Simulation summary

With DFT (r2SCAN), we obtain for FrCs<sub>2</sub>I<sub>3</sub>Cl<sub>6</sub> [C2/m] (remark: without LO-TO splitting) a highest Γ-point phonon frequency of 262 cm⁻¹.
Calculations on Ga5N2As2Sb [R3m] (+2% biaxial strain in the (0001) plane) with SevenNet-0 (machine-learned potential) yield an elastic strain energy of 5.041 meV atom⁻¹ and an average of the two in-plane principal stresses (tension taken as positive) of 2.060 GPa.
Calculations on LuScGa<sub>4</sub>S<sub>8</sub> [C2/m] with HISS yield an average DOS within approximately ±0.4 eV of the Fermi level of 0.239 states/eV per atom.
Calculations on Al<sub>2</sub>Te<sub>5</sub> [I4/m] with hybrid DFT (HSE06) yield a calculated bandgap of 1.79 eV.
Calculations on Ga3Al2P2Sb3 [R3m] (-0.5% biaxial strain in the (0001) plane) with PET-OMAD-S (machine-learned potential) (remark: without LO-TO splitting) yield a highest Γ-point phonon frequency of 371 cm⁻¹.
Calculations on YCo<sub>2</sub>Ge<sub>2</sub> [I4/mmm] (+1.5% biaxial strain in the (001) plane) with BEEF-vdW (remark: without LO-TO splitting) yield a highest Γ-point phonon frequency of 285 cm⁻¹.
With DFT-PBEsol, we obtain for PbCd3Te4 [Cm] an aggregate shear-wave velocity V<sub>S</sub> of 1.109 km s⁻¹ and a Θ<sub>D</sub> (elastic) of 114.8 K.
Calculations on Pt<sub>4</sub>Au [I4/m] with hybrid DFT (HSE06) (remark: doubtful: it relaxed to a cell whose proportions differ from the given one's by over 8%) yield a volume per atom of 15.6 Å³ per atom.
Calculations on Mn<sub>2</sub>RuC<sub>6</sub>N<sub>6</sub> [P-31m] with hybrid DFT (HSE06) (remark: not the ground state) yield a formation energy per atom of -0.04 eV atom⁻¹.
Calculations on Mg<sub>2</sub>Ge<sub>2</sub>AsP<sub>3</sub> [C2] with DFT (r2SCAN) yield a m<sub>h</sub>* (harmonic average over directions) of 0.284 m_0, a highest phonon frequency at q = 0 for the cell used in the calculation of 382.8 cm⁻¹ and an E<sub>mix</sub> (ref. MgGeP<sub>2</sub> and MgGeAs<sub>2</sub>, both I-42d) of 2.321 meV atom⁻¹.
Calculations on Rb2CaMgBi2 [P-4m2] with SOGGA yield a lowest Γ-point phonon frequency excluding acoustic modes (imaginary reported as negative) of 50.20 cm⁻¹.
Calculations on Mg<sub>2</sub>La<sub>2</sub>Li<sub>2</sub>Si<sub>3</sub>Ge [C2] with vdW-DF2 yield an average DOS within approximately ±0.2 eV of the Fermi level of 0.490 states/eV per atom.
With DFT-PBEsol, we obtain for CsRb<sub>3</sub>C<sub>4</sub>N<sub>4</sub> [Fmm2] (remark: doubtful) an electron effective mass of 1.19 m_0.
Calculations on SrYGa2 [Amm2] with DFT-PBEsol yield a lowest Γ-point phonon frequency excluding acoustic modes (imaginary reported as negative) of 96.15 cm⁻¹, a λ of 0.320 and an electron mean free path at 300 K of 4.731 nm.
Calculations on rocksalt indium nitride with GFN1-xTB (tight binding) yield a volume per atom of 14.4 Å³ per atom. In experiments on InN (P63mc), the volume is 15.39 Å³/atom (diffraction).
Calculations on TiZr<sub>4</sub>S<sub>3</sub>Se<sub>7</sub> [P3m1] with optB88-vdW yield a volume per atom of 24.5 Å³ per atom.